First-principles data

When Mg11Ba [I41/amd] is calculated with r2SCAN, the volume is 26.0 Å³ per atom.

We ran r2SCAN on Al3Ta2C4 [P63/mmc] and found that its volume is 11.1 Å³ per atom.

We ran r²SCAN+U on Ti9O17 [P-1] and found that its volume is 10.6 Å³ per atom. Experiment gives it a volume of 10.53 Å³/atom (diffraction).

When AlY3N [Pm-3m] is calculated with r2SCAN, the volume is 21.7 Å³ per atom.